DFT results

| Compound | Space group | Case | Theory | Theoretical energy band gap [eV] | observed |
|---|---|---|---|---|---|
| AlBN2 | No. 115 | +2% biaxial strain in the (110) plane | PBEsol | 2.91 | - |
| niobium(IV) carbide | No. 63 | - | RPBE | 0.00 | NbC (phase not stated): band gap = 0 eV (a metal, no gap) |
| TiRhIrAl | P4mm | - | r²SCAN | 0.00 | - |
| zinc-blende CdTe | F-43m | +1% biaxial strain in the (001) plane | B3LYP | 1.78 | unstrained CdTe (F-43m): band gap = 1.49 eV (300 K) |
| LiH | Fm-3m | - | PBEsol | 2.73 | - |
| Nb3Au | No. 223 | - | PBEsol | 0.00 | band gap = 0 eV (A15, a metal, no gap) |
| HfTi3B8 | No. 191 | - | PBEsol | 0.00 | - |
| cadmium germanium nitride | No. 160 | on the lattice of ZnGeN2 | PBEsol | 0.00 | - |
| α-boron suboxide | - | -3% biaxial strain in the (0001) plane, other dimensions held | HSE06@PBE | 3.00 | - |
| gamma-VH2 | Fm-3m | - | revPBE | 0.00 | - |
| K4CdP2 | No. 166 | - | PBE0@PBE | 2.12 | - |
| cubic CsCdCl3 | Pm-3m | at 1 GPa | PBEsol | 1.67 | CsCdCl3 (P63/mmc) at ambient pressure: optical gap = 4.75 eV (optical absorption) |
| stannic oxide | No. 9 | - | HSE06@PBE | 3.88 | SnO2 (rutile, P42/mnm): band gap = 3.7 eV (0 K) |
| A15 Nb3Sb | - | at 9 GPa | LDA | 0.00 | Nb3Sb (Pm-3n) at ambient pressure: band gap = 0 eV (a metal, no gap) |
| zincblende beryllium selenide | - | at 3 GPa | PBE | 2.59 | BeSe (F-43m) at ambient pressure: band gap = 4.2 eV |
| kotulskite (palladium monotelluride) | No. 194 | +1.5% biaxial strain in the (0001) plane | WC | 0.00 | unstrained PdTe (P63/mmc): band gap = 0 eV (a metal, no gap) |
| antifluorite Li2Se | Fm-3m | - | PBEsol | 2.81 | - |
| zincblende gallium(III) nitride | - | - | HSEsol | 3.00 | band gap = 3.24 eV (zincblende, 300 K, direct) |
| zincblende gallium(III) phosphide | No. 216 | at 1 GPa | GW (G0W0 from PBE) | 2.15 | GaP (zincblende, F-43m) at ambient pressure: band gap = 2.25 eV (300 K) |
| germanium carbide | No. 166 | -1.2% uniaxial strain along [0001] | HSE06@PBE | 1.25 | - |
| Hf3TaC4 | No. 221 | - | TPSS | 0.00 | - |
| NaLi3Br4 | Pm-3m | - | PBE+D3(BJ) | 4.89 | - |
| nitratine (sodium nitrate) | - | - | PBE0@PBE | 6.02 | - |
| layered LiRhO2 | - | - | PBE | 1.33 | - |
| zinc-blende ZnSe | F-43m | +1.6% biaxial strain in the (001) plane | HSE06@PBE | 2.22 | unstrained ZnSe (zincblende, F-43m): band gap = 2.82 eV (direct) |
| B2 cesium bromide | - | - | PBE0 | 6.42 | band gap = 7.3 eV |
| BaAlGeH | P3m1 | +2% biaxial strain in the (0001) plane, other dimensions held | r²SCAN | 0.95 | - |
| TiNiSi | No. 216 | +2.4% uniaxial strain along [001], other dimensions held | GW (G0W0 from PBE) | 1.06 | - |
| 2H-aluminum nitride | - | -0.5% biaxial strain in the (0001) plane | LDA (VWN) | 4.30 | unstrained AlN (hexagonal, P63mc): band gap = 6.0 eV |
| delta′-NbN | P63/mmc | +2% biaxial strain in the (0001) plane | WC | 0.00 | unstrained NbN (Fm-3m): band gap = 0 eV (a metal, no gap) |
| half-Heusler zirconium nickel tin | No. 216 | - | PBEsol | 0.50 | band gap = 0.45 eV (half-Heusler, single crystal, optical reflectivity with Kramers-Kronig analysis) |
| NaPd | Fd-3m | - | AM05+SOC | 0.00 | - |